LDA predicts that Sr₄N₂HCl (space group R3̄m, No. 166) (remark: doubtful: it includes the strain energy of another functional's geometry) has a ΔH_f of -1.29 eV/atom.

r2SCAN predicts that PtBiSe (space group Pmn21) has a ΔH_f of -0.37 eV/atom.

r2SCAN predicts that Mg2Au3Ag4 (space group C2/m) (at 5 GPa) has a calculated energy gap of 0.00 eV.

PET-OMat-S (machine-learned potential) predicts that Ba₂Pt₃HgSn₄ (space group P4̄m2, No. 115) has a ΔH_f of -0.68 eV/atom.

MGGAC predicts that Mg2HfZrN4 (space group P2/m) (-2% biaxial strain in the (001) plane) has a calculated energy gap of 1.60 eV.

PBEsol predicts that Y₄FeNi₃ (space group I4/mmm, No. 139) has a K_0 of 96 GPa.

PET-OMAD-S (machine-learned potential) gives Sn₂Cd₂SeTe₃ (space group I4/mmm, No. 139) a ΔH_f of -0.31 eV/atom.

PET-OMat-S (machine-learned potential) gives InSb₄Te₇ (space group P3̄m1, No. 164) (remark: doubtful: it includes the strain energy of another functional's geometry) a ΔH_f of -0.16 eV/atom.

BLYP gives tetragonal WO₃ (space group P4/nmm, No. 129) (+6.75% shear deformation between [100] and [001]) a calculated energy gap of 0.70 eV. Measurements on unstrained WO3 (phase not stated) find a band gap of 2.6 eV (direct).

PET-OMat-S (machine-learned potential) gives Zr₂PtRu₃Si₄ (space group P4̄m2, No. 115) a ΔH_f of -0.72 eV/atom.

r2SCAN predicts that B1 InN (biaxial ε_∥ = -2.4%, (001) plane) has an average volume per atom of 12.3 A^3/atom. As measured, unstrained InN (P63mc) has a volume of 15.39 Å³/atom (diffraction).

LDA predicts that HfPtTe₄ (space group C2/m, No. 12) has a density of states within about 0.2 eV of the Fermi energy of 0.397 states/eV per atom.

HSE06 gives RbAgF₆ (space group R3̄, No. 148) (remark: doubtful: two programs disagree under PBEsol) a CBM effective mass of 4.26 m_0.

r2SCAN gives RbScGaF₇ (space group Amm2, No. 38) (-2.4% axial strain in the [001] direction) an average volume per atom of 13.3 A^3/atom.

PBEsol predicts that In₃As₂Sb (space group Immm, No. 71) has a density of states within about 0.2 eV of the Fermi energy of 0.532 states/eV per atom.

SevenNet-l3i5 (machine-learned potential) predicts that Rh₄Sb₄SeS₃ (space group R3, No. 146) (under biaxial strain of +3% in the (0001) plane, other dimensions fixed) has an energy relative to the unstrained structure of 23.91 meV per atom and an average in-plane stress (σ_xx + σ_yy)/2 (tensile > 0) of 6.178 GPa.